First-principles data

L21-AlNi2Ti by revTPSS → volume 12.4 Å³ per atom
antifluorite disodium selenide, +0.5% equibiaxial strain in (111) by GGA-PBEsol → volume 26.0 Å³ per atom; vs experiment: unstrained Na2Se (Fm-3m): volume 26.31 Å³/atom (diffraction)
L12 trinickel silicide by MACE-MPA-0 (machine-learned potential) → volume 10.8 Å³ per atom
trigonal ordered Ga0.5Al0.5N in P3m1 by GGA-PBE → volume 11.2 Å³ per atom
tetragonal yttrium disilicide in I4/mmm by r²SCAN → volume 22.0 Å³ per atom; vs experiment: YSi2 (P6/mmm): volume 17.71 Å³/atom (diffraction)
cubic ordered BaSe0.25S0.75 in Pm-3m by GGA-PBEsol → volume 32.8 Å³ per atom
BP in Fm-3m by GGA-PBEsol → volume 9.9 Å³ per atom; vs experiment: BP (F-43m): volume 11.68 Å³/atom (diffraction)
hexagonal diamond elemental silicon in P63/mmc by WC → volume 20.4 Å³ per atom; vs experiment: Si (Fd-3m): volume 20.02 Å³/atom (diffraction)
cubic MgCa3S4 in Pm-3m by GGA-PBEsol → volume 21.3 Å³ per atom
zinc-blende GaAs in F-43m, at 8 GPa by r²SCAN → volume 21.0 Å³ per atom; vs experiment: GaAs (F-43m) at ambient pressure: volume 22.59 Å³/atom (diffraction)
rock-salt LaS in Fm-3m by r²SCAN → volume 25.5 Å³ per atom; vs experiment: volume 24.24 Å³/atom (diffraction)
tetragonal PtRuTa2 in I4/mmm by PET-OMAD-S (machine-learned potential) → volume 15.7 Å³ per atom
rhombohedral germanium carbide in R-3m, -2.4% equibiaxial strain in (0001) by PBE+D3(BJ) → volume 12.0 Å³ per atom
trigonal Ti2HfN3 in P-3m1 by GGA-PBEsol → volume 10.0 Å³ per atom
B2 W0.5Mo0.5 by r²SCAN → volume 15.8 Å³ per atom
rhombohedral carbon in R-3m, under 3 GPa by optB88-vdW → volume 8.6 Å³ per atom; vs experiment: C (Fd-3m) at ambient pressure: volume 5.67 Å³/atom (293 K, diffraction)